First-principles data

Q: What does BEEF-vdW give for NiCo2Ru3WTi (I212121) (at a pressure of 4 GPa)?
A: The atomic volume is 12.9 Å³/atom.

Task: estimate the r²SCAN+D3(BJ)-ATM result for C2H6Hg (P21/c).
Answer: electron band mass 0.80 mₑ

Task: estimate the HSE result for PtZrS3Se (Pm).
Answer: calculated electronic band gap 1.40 eV

Task: estimate the HISS+SOC result for CoMoTi4 (Cmmm).
Answer: calculated electronic band gap 0.00 eV

Task: estimate the r²SCAN result for AlCo8 (I4/mmm) (without spin polarization).
Answer: density of states N(E) averaged over approximately EF ± 0.4 eV 1.952 states/eV per atom and E − E(FM start) 453.1 meV per Co atom

Task: estimate the GGA-PBEsol result for IrW2Ta2 (I4/mmm).
Answer: lowest q = 0 optical phonon frequency ν_opt (minus sign if imaginary) 98.20 cm⁻¹

Q: What does r²SCAN give for In4As3PS4 (Cm) (remark: doubtful: it includes the strain energy of another functional's geometry)?
A: The E_form is -0.42 eV/atom.

Task: estimate the r²SCAN result for In3Cu4Ni4Pd (P3m1) (at a pressure of 9 GPa).
Answer: relative volume variation -5.170 %

Task: estimate the r²SCAN result for BiCo5O8 (R-3m).
Answer: max. atomic spin moment ms 2.680 Bohr magnetons

Measurements on ScOF (P21/c) find a volume of 11.46 Å³/atom (diffraction).
Q: What does rev-vdW-DF2 give for ScOF (Pmmn)?
A: The atomic volume is 11.8 Å³/atom.

Q: What does rSCAN give for RhNi3Al4 (P4/mmm)?
A: The density of states N(E) averaged over approximately EF ± 0.2 eV is 0.492 states/eV per atom.

Q: What does EAM (force field) give for Al4Cu3CoTa4 (Amm2) (at a pressure of 10 GPa)?
A: The atomic volume is 14.1 Å³/atom.